Simulation summary

Formula & Space group & System & Theory & Result & expt. \\
\hline
breathing pyrochlore CuInCr4S8 & - & - & LDA & DOS within ~0.4 eV of E_F 0.268 states/eV per atom; electron spin polarization in an energy window around E_F 72.82 %; largest local magnetic moment (spin contribution) 2.765 μ_B & ordered moment = 2.54 μB (A-site ordered spinel (breathing pyrochlore), for Cr, 2 K, powder neutron diffraction) \\
trigonal SnGe5Si2 & P3m1 & point defect Ga_Si (site 4 of 4), substitution level 1/12 & r2SCAN & lattice parameter along the a axis 4.022 Å; c-axis length 26.83 Å; average nearest-neighbor distance at the 4-coordinate dopant site 2.456 Å; relative change in volume per atom 0.105 % & - \\
monoclinic Ta2W3S10 & Cm & 2D sheet, 2 layers thick & r2SCAN-L & DOS within ~0.2 eV of E_F 0.321 states/eV per atom & - \\
monoclinic Cd3Hg2Se2Te3 & Cm & point defect Zn_Cd (next to 4 Te), substitution level 1/9 & r2SCAN & theoretical width of the largest electronic gap close to E_F 0.335 eV; theoretical energy separation between the highest filled and lowest empty states 0.335 eV & - \\